Simulation summary

1. orthorhombic CsHgScTe3 (space group Cmcm, No. 63): G0W0@r2SCAN bandgap calculated with G0W0 1.90 eV
2. monoclinic Sc2GeTe4 (space group C2/m, No. 12), Ge_{Sc} center: the study of a defect (r2SCAN+rVV10, against HSE06's band edges) defect formation energy for a midgap Fermi level, minimized over the allowed atomic chemical potentials -0.04 eV, ΔHf of the defect at EF = E_VBM + Eg/2 on its energetically preferred site, in its most favorable growth limit -0.04 eV
3. Chevrel-phase YMo6Se8, (10-11) face: DFT-r2SCAN WF 4.74 eV
4. monoclinic HfWO5 (space group C2/c, No. 15): DFT-r2SCAN position of the hole polaron level relative to the valence band edge 2.16 eV, self-trapped hole (STH) binding energy 0.84 eV
5. monoclinic As4Se4 (space group P2_1/c, No. 14), (10-1) face: r2SCAN+rVV10 E_surf 0.20 J/m2
6. Sc7In8NbF48 (space group R-3): DFT-r2SCAN (remark: the magnetic order is undecided) site magnetic moment (max.) 1.03 μB, spontaneous magnetization 0.02 T, energy by which FM order is favored over the best competing order 0.0 meV per magnetic atom
7. rhombohedral Rh3TlPbSe2 (space group R-3m, No. 166): r2SCAN+rVV10 B0 104 GPa
8. rhombohedral MgHfO3 (space group R3c, No. 161), ion: H, by: interstitial, directions: 3: a learned potential (on structures that it relaxed and DFT didn't) ML-potential 3D percolation barrier for interstitial H migration 0.752 eV
9. tetragonal SrCu2O2 (space group I4_1/amd, No. 141): DFT-HSE06 computed band gap 3.19 eV; vs measured: optical gap 3.34 eV (at an unstated temperature, by spectroscopic ellipsometry, on a polycrystal)
10. orthorhombic Pt3Ge2 (space group Cmcm, No. 63): DFT-r2SCAN B0 188 GPa
11. AgZn2Al (space group Pmm2): DFT-r2SCAN ΔEf 0.01 eV atom⁻¹
12. Mg2In2S5 (space group P3m1), (11-20) surface: r2SCAN+rVV10 E_surf 0.65 J/m2
13. In4As3P (space group Pmm2), interstitial Li: a hydrogen-like model (on r2SCAN+rVV10's band mass) (remark: a hydrogen-like estimate) donor level below the CBM 0.00 eV, energy separation between the deepest defect level and the nearest band edge 0.00 eV
14. PuNi3-type GdFe3 (space group R-3m, No. 166): DFT-r2SCAN shear elastic modulus 53 GPa, Young's modulus 135 GPa
15. orthorhombic CuGePSe (space group Pca2_1, No. 29): DFT-r2SCAN B0 77 GPa
16. Mo5As4 (space group I4/m), (110) surface: RPBE RPBE ΔE_ads(*H) 0.11 eV
17. γ-Mg2SiO4: DFT-r2SCAN ΔEf -3.04 eV atom⁻¹; vs measured: formation enthalpy -2127 kJ/mol, or -3.1492 eV/atom (ringwoodite, 298 K)
18. monoclinic Au2TlBi2 (space group C2/m, No. 12): DFT-r2SCAN shear elastic modulus 16 GPa, Young's modulus 43 GPa
19. orthorhombic K2BeSe2 (space group Ibam, No. 72): r2SCAN+rVV10 shear elastic modulus 14 GPa, Young's modulus 36 GPa
20. cubic Ti3Zn3O (space group Fd-3m, No. 227): r2SCAN+rVV10 computed band gap 0.00 eV
21. cubic InAl3P4 (space group P-43m, No. 215), Mg_{Al} center: the study of a defect (r2SCAN, against HSE06's band edges, with one trapped carrier's self-interaction removed) defect formation energy for a midgap Fermi level, minimized over the allowed atomic chemical potentials 0.48 eV
22. orthorhombic BaAu2P4 (space group Fddd, No. 70), (001) face: DFT-r2SCAN (remark: may be polar) E_surf 0.76 J/m2
23. tetragonal Ni4Al (space group I4/m, No. 87): DFT-r2SCAN site magnetic moment (max.) 0.43 μB, spontaneous magnetization 0.33 T, magnitude of the spin polarization at the Fermi level 53 %, energy by which FM order is favored over the best competing order 11 meV per magnetic atom
24. hexagonal Zr5Ge3 (space group P6_3/mcm, No. 193): DFT-r2SCAN shear elastic modulus 80 GPa, Young's modulus 199 GPa